Calculated properties

calcium digermanide [P-3m1, no. 164], (11-20)-oriented surface, slab thickness = 10.1 Å by rev-vdW-DF2 -> work function 4.29 eV
Co2Ni2Cu [Immm, no. 71] by MACE-MPA-0 (machine-learned potential) (remark: without LO-TO splitting) -> highest phonon wavenumber at q = 0 (without LO–TO splitting) 252 cm⁻¹
NiPtO4 [P2/m, no. 10], two-dimensional crystal, 2 layers thick by rev-vdW-DF2 -> electron affinity χ 7.08 eV
ordered Hg2Sn0.5Ge0.5Se4 [C2, no. 5] by PBE -> average distance from Sn to its 4 nearest neighbors 2.583 Å, average distance from Ge to its 4 nearest neighbors 2.421 Å
Hf4WC5 [R-3m, no. 166], zirconium substitutional on hafnium (site 1 of 2), 1/12 substitution by SevenNet-0 (machine-learned potential) -> substitution energy 0.17 eV
zinc blende ZnS, neutral zinc vacancy, 32 atoms per supercell by PBEsol -> average outward displacement of the defect's nearest neighbors -0.085 Å, maximum atomic displacement in the host lattice 0.085 Å
PtPdGeSi [Pmn21, no. 31], neutral palladium vacancy, 32-site supercell, all Δμ = 0 relative to the elemental phases by PET-OMAD-S (machine-learned potential) -> formation energy 1.60 eV
InGa2P3 [P63mc, no. 186], (10-10)-oriented surface, slab thickness = 6.8 Å by AM05 -> electron affinity χ 3.71 eV
iridium ditelluride [C2/m, no. 12], (001)-oriented surface, slab thickness = 8.8 Å by PET-MAD-S 1.6 (machine-learned potential) -> surface energy σ 0.82 J m-2
hafnium orthosilicate [Cmmm, no. 65], chlorine substitutional on oxygen (next to 2 Si), 25% Cl-doped by PBE -> average nearest-neighbor distance at the 2-coordinate dopant site 2.657 Å, relative change in mean atomic volume 28.67 %
HfZrTiSe6 [R3], sheet, 1 layer by PBE+D3(BJ) -> IP 5.26 eV
ordered Ba0.5Sr0.5C2N2S2 [C2, no. 5] by WC (remark: doubtful: it includes the strain energy of another functional's geometry) -> mixing energy relative to BaC2N2S2 and SrC2N2S2 in the C2/c structure 2.117 meV per atom
ordered Ge0.2Si0.8 [R3m, no. 160] by PBE -> computed largest gap near EF 0.514 eV, computed energy of the lowest unoccupied state relative to the highest occupied state 0.514 eV [expt.: Ge0.2Si0.8 (alloy, amorphous): optical gap 1.62 eV (film, hydrogenated (a-Si1-xGex:H), glow discharge)]
ordered GaTe0.5Se0.5 [R3m, no. 160] by HSE06@PBE -> computed direct gap Eg,dir 0.696 eV [expt.: GaTe0.5Se0.5 (alloy, monoclinic, C2/m): band gap 1.8 eV (nanostructure, photoluminescence)]
Fe5Co2MnPtNi [Pm, no. 6] by MACE-MPA-0 (machine-learned potential) -> B0 167 GPa
ordered In0.5AlGa0.5O3 [R3, no. 146] by PBE+D3 (remark: doubtful) -> reciprocal of the direction-averaged inverse hole effective mass 1.716 m₀